NaNbS2 (P-6m2, no. 187) / hybrid DFT (HSE06) / C33: 159.9 GPa / C44: 31.27 GPa / ν (Hill average): 0.260 / longitudinal sound velocity vl (polycrystalline): 5.953 km/s / polycrystalline shear wave velocity: 3.391 km/s / θD^el: 430.2 K
Al2GeS (I-42d), at 4 GPa / DFT (r2SCAN) / C33: 126.4 GPa / C44: 51.59 GPa / ν (Hill average): 0.304 / longitudinal sound velocity vl (polycrystalline): 6.574 km/s / polycrystalline shear wave velocity: 3.491 km/s / θD^el: 422.9 K
CsGeSbI6 (P312, no. 149) / DFT (PBEsol) / C33: 9.68 GPa / C44: 4.11 GPa / ν (Hill average): 0.346 / longitudinal sound velocity vl (polycrystalline): 1.865 km/s / polycrystalline shear wave velocity: 0.904 km/s / θD^el: 83.01 K
ScTi3Bi2P2 (P3m1, no. 156) / DFT-LDA / C33: 163.9 GPa / C44: 97.73 GPa / ν (Hill average): 0.324 / longitudinal sound velocity vl (polycrystalline): 4.758 km/s / polycrystalline shear wave velocity: 2.428 km/s / θD^el: 306.1 K
LaTlSeTe (R3m, no. 160) / DFT (PBEsol) / C33: 49.68 GPa / C44: 25.27 GPa / ν (Hill average): 0.275 / longitudinal sound velocity vl (polycrystalline): 2.963 km/s / polycrystalline shear wave velocity: 1.651 km/s / θD^el: 170.1 K
Mg2La2Sb2C (I4/mmm, no. 139) / DFT (PBEsol) / C33: 107.4 GPa / C44: 23.38 GPa / ν (Hill average): 0.243 / longitudinal sound velocity vl (polycrystalline): 4.393 km/s / polycrystalline shear wave velocity: 2.558 km/s / θD^el: 291.6 K
CaPb2Te3 (P-3m1, no. 164), with the lattice vectors of SrPb2Te3 / DFT (PBEsol) / C33: 55.72 GPa / C44: 32.37 GPa / ν (Hill average): 0.238 / longitudinal sound velocity vl (polycrystalline): 3.106 km/s / polycrystalline shear wave velocity: 1.821 km/s / θD^el: 184.9 K
KMgBiI6 (P312, no. 149) / DFT (r2SCAN) / C33: 11.44 GPa / C44: 5.16 GPa / ν (Hill average): 0.309 / longitudinal sound velocity vl (polycrystalline): 2.105 km/s / polycrystalline shear wave velocity: 1.107 km/s / θD^el: 104.1 K
Y3RuGa3Ge2 (P-62m, no. 189) / DFT (PBEsol) / C33: 187.5 GPa / C44: 85.68 GPa / ν (Hill average): 0.236 / longitudinal sound velocity vl (polycrystalline): 5.065 km/s / polycrystalline shear wave velocity: 2.978 km/s / θD^el: 367.3 K
Sc2OsPd (P4/mmm, no. 123) / HSEsol / C33: 239.8 GPa / C44: 64.40 GPa / ν (Hill average): 0.289 / longitudinal sound velocity vl (polycrystalline): 5.111 km/s / polycrystalline shear wave velocity: 2.784 km/s / θD^el: 362.1 K
Ac2SeTeH2 (P-3m1, no. 164), with the lattice vectors of Ac2SeTeF2 / DFT (PBEsol) / C33: 90.17 GPa / C44: 38.78 GPa / ν (Hill average): 0.209 / longitudinal sound velocity vl (polycrystalline): 3.660 km/s / polycrystalline shear wave velocity: 2.219 km/s / θD^el: 253.3 K
W5Rh (P4/mmm) / DFT (PBEsol) / C33: 384.3 GPa / C44: 124.0 GPa / ν (Hill average): 0.357 / longitudinal sound velocity vl (polycrystalline): 4.905 km/s / polycrystalline shear wave velocity: 2.316 km/s / θD^el: 311.6 K
MgGd3O (R-3m, no. 166) / DFT (r2SCAN) / C33: 124.5 GPa / C44: 40.49 GPa / largest atomic spin magnetic moment: 7.133 μB / ν (Hill average): 0.246 / longitudinal sound velocity vl (polycrystalline): 4.106 km/s / polycrystalline shear wave velocity: 2.384 km/s
YTi3N4 (P63/mmc, no. 194), with the lattice vectors of YHf3N4 / DFT (r2SCAN) / C33: 312.9 GPa / C44: 92.04 GPa / ν (Hill average): 0.179 / longitudinal sound velocity vl (polycrystalline): 7.312 km/s / polycrystalline shear wave velocity: 4.573 km/s / θD^el: 650.9 K
Ta6FeSb2 (P-62m, no. 189) / hybrid DFT (HSE06) / C33: 274.7 GPa / C44: 75.36 GPa / ν (Hill average): 0.327 / longitudinal sound velocity vl (polycrystalline): 4.628 km/s / polycrystalline shear wave velocity: 2.346 km/s / θD^el: 299.9 K
metallic lithium (Li) (I4/mmm, no. 139) / DFT (PBEsol) / C33: 15.28 GPa / C44: 12.44 GPa / ν (Hill average): 0.334 / longitudinal sound velocity vl (polycrystalline): 6.062 km/s / polycrystalline shear wave velocity: 3.027 km/s / θD^el: 372.2 K; vs measured: Li (Im-3m): Poisson's ratio = 0.381 (acoustic pulse-echo), transverse speed of sound = 2.29 km/s (polycrystal, 295 K, ultrasonic pulse-echo), Debye temperature = 344 K (low-temperature value); Li (cubic, Im-3m): longitudinal speed of sound = 5.868 km/s (0 K)
AgNi2AlTe4 (I-42m, no. 121) / DFT (r2SCAN) / C33: 68.01 GPa / C44: 15.62 GPa / ν (Hill average): 0.405 / longitudinal sound velocity vl (polycrystalline): 3.589 km/s / polycrystalline shear wave velocity: 1.435 km/s / θD^el: 162.4 K
Sc4RuPd2Zn (R-3m, no. 166) / DFT (r2SCAN) / C33: 179.3 GPa / C44: 48.64 GPa / ν (Hill average): 0.319 / longitudinal sound velocity vl (polycrystalline): 5.190 km/s / polycrystalline shear wave velocity: 2.673 km/s / θD^el: 342.6 K
Zr6AuBi2 (P-62m, no. 189) / DFT (PBEsol) / C33: 155.0 GPa / C44: 66.78 GPa / ν (Hill average): 0.298 / longitudinal sound velocity vl (polycrystalline): 4.462 km/s / polycrystalline shear wave velocity: 2.395 km/s / θD^el: 282.6 K
LaAu5 (P6/mmm, no. 191), with the lattice vectors of PuAu5 / DFT (PBEsol) / C33: 219.1 GPa / C44: 28.78 GPa / ν (Hill average): 0.380 / longitudinal sound velocity vl (polycrystalline): 3.561 km/s / polycrystalline shear wave velocity: 1.569 km/s / θD^el: 194.0 K
SrZrTeO6 (P312, no. 149) / DFT (PBEsol) / C33: 91.22 GPa / C44: 37.96 GPa / ν (Hill average): 0.302 / longitudinal sound velocity vl (polycrystalline): 5.431 km/s / polycrystalline shear wave velocity: 2.892 km/s / θD^el: 391.8 K
IrCoNi4Al6 (I4mm, no. 107) / DFT (r2SCAN) / C33: 253.9 GPa / C44: 139.2 GPa / ν (Hill average): 0.302 / longitudinal sound velocity vl (polycrystalline): 6.399 km/s / polycrystalline shear wave velocity: 3.407 km/s / θD^el: 494.9 K
Zr2CoNiSb2 (P-4m2, no. 115), with the lattice vectors of Zr2CoNiBi2 / DFT (r2SCAN) / C33: 207.7 GPa / C44: 55.60 GPa / ν (Hill average): 0.249 / longitudinal sound velocity vl (polycrystalline): 5.019 km/s / polycrystalline shear wave velocity: 2.899 km/s / θD^el: 353.2 K
Sc2Pt9Ga (P4/mmm, no. 123) / DFT (r2SCAN) / C33: 318.9 GPa / C44: 107.9 GPa / ν (Hill average): 0.323 / longitudinal sound velocity vl (polycrystalline): 4.499 km/s / polycrystalline shear wave velocity: 2.299 km/s / θD^el: 307.8 K